Calculated properties

Crystal	Symmetry	Case	Functional	Remark	Result	measured
Zr₃Ni₃Sb₄	I-43d, cubic	-	r2SCAN+rVV10	-	mean atomic volume 18.6 Å3/atom	volume 18.60 Å³/atom (295 K, diffraction)
Sc₂Pd₆Be	Fm-3m, cubic	-	DFT-r2SCAN	-	E_f -0.83 eV atom⁻¹	-
LaAl₃C₃	P6₃mc, hexagonal	(20-21) face	DFT-r2SCAN	may be polar	surface energy 1.45 J/m^2	-
K₂MgZnAs₂	Ibam, orthorhombic	-	r2SCAN+rVV10	-	bulk modulus B 33 GPa	-
Sc₄Hf₂C₅	C2/m, monoclinic	-	DFT-PBEsol	-	net magnetization 0.00 μB per atom	-
Rh2TiAl	I4/mmm	-	DFT-r2SCAN	-	G-modulus 99 GPa; Young modulus 256 GPa	-
titanium dioxide(H)	-	-	DFT-HSE06	-	net magnetization 0.00 μB per atom	-
CuMg30AlO32	P4/mmm	-	DFT-HSE06	-	mean atomic volume 9.3 Å3/atom	-
NbSbO₅	Cc, monoclinic	(010) face	DFT-r2SCAN	-	E_vac − E_VBM 7.44 eV	-
ordered Mg₀.₅Zn₀.₅Te	I-42d, tetragonal	-	DFT-HSE06	-	calculated min. direct gap 2.79 eV; bandgap calculated with spin–orbit coupling (SOC) 2.50 eV	-
Nb₆BiTe	P4mm, tetragonal	-	DFT-r2SCAN	-	theoretical density 8.69 g/cm³; energy relative to competing phases 17 meV per atom; energy of cohesion 5.51 eV atom⁻¹; DOS at EF 0.72 per eV per atom	-
SiTeS	P2₁/c, monoclinic	-	an optimally tuned hybrid (PBE-based)	-	tuned fraction of short-range exact exchange 34.0 %; ⟨r²⟩ − ⟨r⟩² of the Wannier function used for tuning 2.96 Å²	-
WMoS4	Pm	-	vdW-DF3-opt2	-	net magnetization 0.00 μB per atom	-
SiS2	I-42d	(100) surface	DFT-r2SCAN	-	E_vac − E_VBM 5.93 eV	-
Hf₂In₄Sn	P4/mbm, tetragonal	(110) face	DFT-PBEsol	-	WF 4.28 eV	-
Cs2Bi6O3S6Cl2	C2/m	-	DFT-HSE06	-	calculated band gap 1.07 eV	-
Mg₂NiCu₂Si	C2/m, monoclinic	-	RPBE	-	RPBE ΔE_ads(*H) -0.57 eV	-
Sc₃Ge₂Te	Pmmn, orthorhombic	-	r2SCAN+rVV10	-	mean atomic volume 21.0 Å3/atom	-
AlSCl	P-3m1	(0001) surface	r2SCAN+rVV10	-	surface energy 0.10 J/m^2	-
Ti₇Ta₅Pd₁₆	P4mm, tetragonal	-	DFT-r2SCAN	-	E_f -0.53 eV atom⁻¹	-
Zr12Ge5C8	P-62m	(0001) surface	DFT-r2SCAN	-	surface energy 1.43 J/m^2	-
Tl₂WOS₃	Pnma, orthorhombic	-	HSE06+D3	-	mean atomic volume 29.1 Å3/atom	-
Na₂Y₂Hg₃	I4/mmm, tetragonal	-	r2SCAN+rVV10	-	net magnetization 0.00 μB per atom	-
Ba₂CdTeO₆	I4/m, tetragonal	(101) face, against: water	band alignment (HSE06, as a correction to r2SCAN+rVV10)	about 1.7 eV less on a face of like energy	height of the HSE06 conduction band edge above the water reduction level at pH 7 1.64 eV	-